1. NbMoSe4 [P-6m2]: GFN1-xTB (tight binding) cell volume per atom 19 A^3/atom
2. TiIrSi2 [P4/mmm]: LDA density of states within about 0.2 eV of the Fermi energy 0.532 states/eV per atom, mean carrier speed at the Fermi energy 4.120 10⁵ m/s
3. GeSi6C6Sn [R3m], ε_[11-20] = +2%, uniaxial: PBE mean transverse normal strain -0.388 %
4. Cu3Fe3SSe5 [P3m1]: rev-vdW-DF2 density of states within about 0.4 eV of the Fermi energy 0.737 states/eV per atom, spin polarization P close to the Fermi level -22.71 %, maximum site-projected spin moment 3.005 μ_B
5. WReSe2Te2 [P-6m2]: PBE+D3(BJ) heat of formation -0.1 eV/atom
6. CsCl-type KBr: MACE-MPA-0 (machine-learned potential) (remark: without LO-TO splitting) ω_max(Γ) 77 cm^-1 [lab value: KBr (Fm-3m): highest zone-centre phonon = 115 cm⁻¹ (film, far-infrared transmission)]
7. LaYO3 [R-3c]: SevenNet-0 (machine-learned potential) cell volume per atom 16 A^3/atom
8. LaPrZn6Si4 [P6/mmm]: PET-OMat-S (machine-learned potential) cell volume per atom 18 A^3/atom
9. ZrPCl [P3m1]: r2SCAN+rVV10 reciprocal of the direction-averaged inverse hole effective mass 1.257 m₀
10. Si: B3LYP calculated energy gap 1.9 eV [lab value: band gap = 1.12 eV (cubic, 298 K)]
11. KTeSeO6 [Imma]: PBE heat of formation -0.9 eV/atom
12. InGa3Se3S [P3m1], biaxially strained by +2% in the (0001) plane: HSE06@PBE calculated smallest valence-to-conduction band gap at the same k-point 0.895 eV
13. tetragonal CsO2 [I4/mmm]: PET-OMAD-S (machine-learned potential) lowest optical-branch frequency at the BZ center (negative for an imaginary mode) 126.5 cm^-1
14. SnGeSi [Imm2], biaxially strained by -0.8% in the (100) plane: CHGNet 0.3.0 (machine-learned potential) (remark: doubtful: it relaxed to a cell whose proportions differ from the given one's by over 8%) cell volume per atom 26 A^3/atom
15. ScAs [F-43m]: B3LYP calculated smallest valence-to-conduction band gap at the same k-point 2.865 eV
16. K3PdNiO4 [Cmcm]: r2SCAN net magnetic moment μ 0.0 μB/atom
17. t-HfO2, shear strain of +3% between the [100] and [001] directions: HSE06@PBE calculated energy gap 6.5 eV [lab value: unstrained HfO2 (phase not stated): band gap = 5.8 eV (approximate value)]
18. HfMoO5 [Pmn2_1]: PBE (remark: doubtful) reciprocal of the direction-averaged inverse hole effective mass 5.334 m₀
19. PbSi7C8 [P3m1], ε_[0001] = +0.75%, uniaxial: LDA mean transverse normal strain -0.082 %
20. InGa3Te4 [P3m1], on the lattice of InGa3Se4: PET-OMat-S+D3(BJ) (machine-learned potential) lowest optical-branch frequency at the BZ center (negative for an imaginary mode) 21.94 cm^-1
21. ScTaO4 [P-4m2], at 2.5 GPa: PBEsol reciprocal of the direction-averaged inverse hole effective mass 1.157 m₀
22. Co2PAs [Pmc2_1], biaxially strained by -3.6% in the (001) plane: PBEsol (remark: doubtful) E(ε) − E(0) 31.62 meV/atom
23. Pb2HfSnO6 [P4/m]: SevenNet-0 (machine-learned potential) elastic constant C44 74.90 GPa
24. RbKCa2F6 [Fm-3m], +2% uniaxial strain along [001]: r2SCAN electron band mass 0.54 m₀